crystal & symmetry & system & measured & functional & remark & volume per atom [Å^3/atom] \\
\hline
lithium copper chloride Li$_{2}$CuCl$_{3}$ & P$\bar{3}$m1 & at 6 GPa & - & PW91 & - & 15.1 \\
α-silicon nitride & - & - & volume = 10.49 Å³/atom (diffraction) & PET-OMat-S (machine-learned potential) & - & 10.7 \\
Nb$_{7}$Mn$_{6}$B$_{6}$C$_{2}$ & P6/m & - & - & DFT-PBE & - & 10.8 \\
BrF3 & Cmc21 & - & volume = 16.07 Å³/atom (diffraction) & rev-vdW-DF2 & - & 15.7 \\
WS$_{2}$ (tungsten disulphide) & P$\bar{3}$m1 & - & WS2 (R3m): volume = 17.74 Å³/atom (diffraction) & r2SCAN+rVV10 & - & 18.1 \\
ordered MoS$_{0.5}$Se$_{1.5}$ & Imm2 & +1% biaxial strain in the (010) plane & - & rev-vdW-DF2 & - & 20.2 \\
Mn$_{3}$OF$_{5}$ & P$\bar{1}$ & - & - & DFT-PBEsol & not the ground state & 12.1 \\
zirconium niobium nitride Zr$_{2}$Nb$_{3}$N$_{5}$ & P$\bar{6}$m2 & - & - & DFT (LDA) & - & 11.0 \\
ZrS$_{2}$ (zirconium(IV) sulfide) & P2$_{1}$/c & - & - & GFN1-xTB (tight binding) & - & 21.1 \\
LaScAl2O6 & R32 & - & - & DFT-PBE & - & 10.5 \\
Li-Ir-Ga compound LiIrGa$_{2}$ & Fm$\bar{3}$m & -3% biaxial strain in the (001) plane & unstrained LiIrGa2 (Fm-3m): volume = 13.53 Å³/atom (diffraction) & DFT-r2SCAN & - & 13.6 \\
ordered Sn$_{0.25}$Si$_{0.75}$O$_{2}$ & R3m & - & - & rigid-ion Morse (force field) & - & 19.6 \\
HFeSe$_{2}$ & Pnnm & +1.6% biaxial strain in the (001) plane & - & DFT-PBEsol & - & 13.9 \\
Na2AgAl3O6 & C2/m & C2/m order with 56% unlike pairs & - & DFT-PBEsol & - & 9.9 \\
SrBiO$_{2}$I & Cmcm & - & volume = 22.80 Å³/atom (diffraction) & PET-OMat-S+D3(BJ) (machine-learned potential) & - & 22.7 \\
TiVSi4 & Amm2 & - & - & PET-OMat-S (machine-learned potential) & - & 13.7 \\